Computed values

With r²SCAN+D3(BJ), we obtain for ReWS2Te2 (Cm) a density of states within about 0.4 eV of the Fermi level of 0.184 states/eV per atom. Calculations on WHfSi2C4 (P3m1) (P3m1-ordered, unlike-pair fraction 30%) with HSE06 yield a density of states within about 0.4 eV of the Fermi level of 0.221 states/eV per atom. With MS-B86bl, we obtain for VMg2PN4 (Fmm2) a density of states within about 0.4 eV of the Fermi level of 0.193 states/eV per atom and a largest spin moment on one atom of 1.649 μB. Calculations on Ni7PtMnFe3 (Pmmm) with r²SCAN+rVV10 yield a density of states within about 0.4 eV of the Fermi level of 0.620 states/eV per atom, a spin polarisation near the Fermi level of -51.31 % and a largest spin moment on one atom of 3.770 μB. Calculations on Cu2LaSrGe12 (I4/mmm) ((100) in-plane biaxial strain of +1%) with PBEsol yield a density of states within about 0.4 eV of the Fermi level of 0.445 states/eV per atom, an energy relative to the unstrained cell of -0.345 meV/atom and a mean in-plane stress, positive in tension of 0.048 GPa. Calculations on Al3B4N6As (R3m) with WC yield a density of states within about 0.4 eV of the Fermi level of 0.057 states/eV per atom. Calculations on Co3RuNi4Si4 (Pm) with r²SCAN+rVV10 (remark: doubtful: the cells may be in different spin or electronic states, so their differences needn't come from the stated change) yield a density of states within about 0.4 eV of the Fermi level of 0.465 states/eV per atom. Calculations on Ga2In3Na3N6 (P-6) with LDA yield a density of states within about 0.4 eV of the Fermi level of 0.473 states/eV per atom. Calculations on Mn2Ga5 (P4/mbm) (+2.4% biaxial strain in the (110) plane) with HSE06 yield a density of states within about 0.4 eV of the Fermi level of 0.336 states/eV per atom, a spin polarisation near the Fermi level of -11.49 % and a largest spin moment on one atom of 3.744 μB. Experimentally, unstrained Mn2Ga5 (P4/mbm) has an ordered moment of 1.777 μB (for Mn, neutron diffraction). With rev-vdW-DF2, we obtain for AuGaP2Se6 (P-31c) a density of states within about 0.4 eV of the Fermi level of 0.300 states/eV per atom. Calculations on Fe5Co6In (Immm) (+0.8% biaxial strain in the (001) plane) with HSE06 yield a density of states within about 0.4 eV of the Fermi level of 0.160 states/eV per atom, a spin polarisation near the Fermi level of 42.92 % and a largest spin moment on one atom of 3.265 μB. With PBEsol, we obtain for Fe2MnSi (P4/mmm) (uud spin arrangement) a density of states within about 0.4 eV of the Fermi level of 0.861 states/eV per atom, a spin polarisation near the Fermi level of 23.01 %, a largest spin moment on one atom of 2.582 μB and an energy relative to the parallel start of 97.56 meV per Mn atom. With TM, we obtain for D022 Pt3V (AFM, alternating (001) planes) a density of states within about 0.4 eV of the Fermi level of 0.911 states/eV per atom and a largest spin moment on one atom of 0.615 μB. Experiment gives Pt3V (phase not stated) an ordered moment of 1 μB (for V, 1.7 K, atomically ordered). With r2SCAN, we obtain for CuIrCoTi (P4222) a density of states within about 0.4 eV of the Fermi level of 0.680 states/eV per atom, a spin polarisation near the Fermi level of -39.73 % and a largest spin moment on one atom of 1.639 μB. Calculations on Pb7SiC4 (P3m1) (under 8 GPa) with MS-PBEl yield a density of states within about 0.4 eV of the Fermi level of 0.313 states/eV per atom. With HSE12, we obtain for Ni7FeB4 (Cmm2) (strained +1.5% in shear between [001] and [010]) a density of states within about 0.4 eV of the Fermi level of 0.202 states/eV per atom, a spin polarisation near the Fermi level of -12.26 % and a largest spin moment on one atom of 3.138 μB.